Calculated properties

crystal & symmetry & theory & remark & formation energy [eV per atom] & expt. \\
\hline
La$_{2}$Al$_{2}$Pb$_{3}$Ge & P3m1, no. 156 & r2SCAN meta-GGA & doubtful: it relaxed to a cell whose proportions differ from the given one's by over 8% & -0.33 & - \\
alpha-sodium metavanadate & - & WC & doubtful: it includes the strain energy of another functional's geometry & -2.39 & formation enthalpy -1150 kJ/mol \\
Li$_{3}$NbO$_{4}$ (lithium orthoniobate) & Pmn2$_{1}$, no. 31 & HSE06 hybrid DFT & - & -2.55 & - \\
V$_{12}$Cr$_{2}$FeRu & I4/mmm, no. 139 & OFR2 & - & -0.13 & - \\
BaIrIn4 & Pmma & DFT-LDA & doubtful: it includes the strain energy of another functional's geometry & -0.40 & - \\
Fe2Co3Pd3 & P3m1 & SevenNet-0 (machine-learned potential) & - & 0.13 & - \\
Mg$_{3}$ZrCu$_{4}$ & R$\bar{3}$m, no. 166 & MACE-MPA-0 (machine-learned potential) & - & -0.10 & - \\
In$_{4}$GaAs$_{4}$Sb & Cm, no. 8 & MACE-MPA-0+D3(BJ) (machine-learned potential) & - & -0.16 & - \\
Nb2CuSi2 & Immm & r2SCAN+SOC & - & -0.55 & - \\
Ba$_{3}$Cu$_{6}$Si$_{2}$Ge & C2/m, no. 12 & MS1 & doubtful: it includes the strain energy of another functional's geometry & -0.23 & - \\
Co$_{11}$PbSi$_{4}$ & Pm$\bar{3}$m, no. 221 & DFT-LDA & - & -0.10 & - \\
HfTiNbPd & P4mm, no. 99 & HSE06 hybrid DFT & doubtful: it includes the strain energy of another functional's geometry & -0.35 & - \\